Computed values

BaSrScSbO6 (F-43m) by HSE06+BSE => n(589 nm) with excitonic effects 2.099
t-zirconium dioxide, at 5 GPa by HSE06+BSE => n(589 nm) with excitonic effects 2.341 [measured: ZrO2 (tetragonal, P42/nmc): refractive index 2.05 (film, visible region, approximate)]
Sr2MgS3 (P-3m1) by HSE06+BSE => n(589 nm) with excitonic effects 2.439
magnesium orthogermanate (Imma) by HSE06+BSE => n(589 nm) with excitonic effects 1.837 [measured: Mg2GeO4 (Fd-3m): refractive index 1.769 (powder, at 589 nm, grain immersion in white light)]
Ruddlesden-Popper Ba2SnO4 (I4/mmm), +1.6% biaxial strain in the (001) plane by HSE06+BSE => n(589 nm) with excitonic effects 2.145
barium zinc oxysulfide (P3m1) by G0W0+BSE => n(589 nm) with excitonic effects 2.260
cubic zinc sulphide, ε_biax = -3% in the (111) plane, all other strains zero by HSE06+BSE => n(589 nm) with excitonic effects 2.581 [measured: unstrained ZnS (zincblende, F-43m): refractive index 2.4 (300 K)]
LuInB2O6 (R-3) by HSE06+BSE => n(589 nm) with excitonic effects 1.922
MgZn2S3 (P-4m2) by G0W0+BSE => n(589 nm) with excitonic effects 2.370
ScGaAl2N4 (Cm) by HSE06+BSE => n(589 nm) with excitonic effects 2.429
Sc3YO6 (P3m1) by HSE06+BSE => n(589 nm) with excitonic effects 2.242
MgZnO2 (I41/amd) by G0W0+BSE => n(589 nm) with excitonic effects 1.942